When CuAlSeS in Cc is calculated with DFT-r2SCAN, the electron–LO-phonon coupling constant α_e is 0.278, the E_b (electron polaron) is 13 meV, the effective mass of the electron polaron is 0.21 m_e, the Frohlich coupling strength for holes is 0.581, the hole polaron binding energy is 27 meV and the average LO phonon energy is 47 meV.
When Cr2Sr3Ge3O12 garnet is calculated with r2SCAN+U, the first moment of the normalized strontium partial phonon density of states is 163 cm⁻¹, the first moment of the normalized chromium partial phonon density of states is 300 cm⁻¹, the first moment of the normalized germanium partial phonon density of states is 297 cm⁻¹ and the first moment of the normalized oxygen partial phonon density of states is 461 cm⁻¹.
We ran r2SCAN+U on ScCoCa3O6 in No. 167 and found that its first moment of the normalized calcium partial phonon density of states is 226 cm⁻¹, its first moment of the normalized cobalt partial phonon density of states is 346 cm⁻¹, its first moment of the normalized scandium partial phonon density of states is 317 cm⁻¹ and its first moment of the normalized oxygen partial phonon density of states is 423 cm⁻¹.
We ran DFT-r2SCAN on RhYTeO6 in No. 163 (temp. 300 K) and found that its frequency below which phonons contribute 50% of κ_L in 100 nm grains is 97 cm⁻¹ and its frequency below which phonons contribute 90% of κ_L in 100 nm grains is 232 cm⁻¹.
We ran DFT-r2SCAN on AgCa2SbS4 in No. 42 (remark: has imaginary modes) and found that its min. phonon freq. (imag. as negative) is -33 cm⁻¹, its frequency of the highest phonon mode is 327 cm⁻¹ and its highest LO phonon frequency at Γ is 324 cm⁻¹.
When CuHo2Ge4O12 in No. 2 (temp. 300 K) is calculated with DFT-r2SCAN, the median mean free path Λ of thermal energy carriers is 28 nm, the median group velocity of heat-carrying phonons is 2.6 km/s and the median heat-carrier lifetime is 10 ps.
We ran r2SCAN+U on columbite Nb2CoO6 (temp. 600 K) and found that its κ_ph is 3.1 W m-1 K-1, its monoisotopic lattice thermal conductivity is 3.1 W m-1 K-1, its lattice thermal conductivity at a grain size of 100 nm is 2.7 W m-1 K-1, its lattice thermal diffusivity is 0.92 mm²/s, its volumetric heat capacity at constant volume is 3.35 MJ/(m³ K) and its heat-capacity-weighted phonon–phonon linewidth in per cent of frequency is 4.6.
We ran DFT-r2SCAN on ZnSrGe2O6 in No. 15 and found that its calculated E_g (direct) is 3.58 eV.
When brannerite-type V2MgO6 (temp. 600 K) is calculated with DFT-r2SCAN, the percentage ratio of third-order to harmonic forces under classical thermal sampling is 20, the percentage share of four-phonon interactions in the scattering of heat-conducting phonons is 16 and the percentage of κ_lat carried by phonon coherences is 25.
When beta-SnS is calculated with r2SCAN + spin-orbit coupling (remark: The undoped crystal's own electrons and holes change the coefficient by 10 μV/K or more up to 10¹⁸ per cm³ at 600 K and up to 10¹⁹ at 900 K, and the second set's often at heavier doping and lower temperature too. Those values hang on the gap, and on giving electrons and holes the same relaxation time. r2SCAN usually makes a gap too narrow. HSE06 gives these bands a gap of 0.55 eV), the intrinsic a-axis thermopower at room temperature is 453 uV/K, the intrinsic a-axis thermopower at 600 K is 277 uV/K, the intrinsic a-axis thermopower at 900 K is 210 uV/K, the intrinsic b-axis thermopower at room temperature is -561 uV/K, the intrinsic b-axis thermopower at 600 K is -379 uV/K and the intrinsic b-axis thermopower at 900 K is -317 uV/K.
We ran r2SCAN and HSE06 on EuMgH4 in Cmc21 and found that its ε_s is 12.0.
When GePN3 in No. 4 is calculated with DFT-r2SCAN, the maximum Pockels coefficient r_max is 1.72 pm/V, the maximum electro-optic figure of merit n³r is 15.1 pm/V and the largest electro-optic n³r normalised to the permittivity along the field is 1.76 pm/V.
When CoSnO3 in R-3 (at 300 K) is calculated with r2SCAN+U, the κ_L,a is 12 W m-1 K-1, the b-axis lattice thermal conductivity is 12 W m-1 K-1 and the c-axis lattice thermal conductivity is 10 W m-1 K-1.
We ran DFT-r2SCAN on AuSb2 in No. 205 and found that its zero-point volume expansion is 0.28 % of volume, its V(300 K) is 25.71 Å³ per atom, its crystal density (300 K) is 9.48 g/cm³, its static-lattice bulk modulus is 81 GPa, its K(T = 0 K) is 80 GPa and its K(T = 300 K) is 77 GPa. Experimentally, it has a volume of 24.60 Å³/atom (diffraction) and a density of 9.91 g/cm³ (aurostibite, from X-ray cell).
We ran r2SCAN+U on CrBiCa2O6 in No. 11 and found that its square root of the per-axis mean-square displacement (MSD) of Ca at 298 K is 0.084 Å, its square root of the per-axis mean-square displacement (MSD) of Bi at 298 K is 0.055 Å, its square root of the per-axis mean-square displacement (MSD) of Cr at 298 K is 0.061 Å and its square root of the per-axis mean-square displacement (MSD) of O at 298 K is 0.086 Å.
We ran HSE06 + spin-orbit coupling on p-type conduction in perovskite NiLiH3 and found that its largest ratio of power factor to scattering time at room temperature is 0.11 ×10¹⁰ W/(m K² s).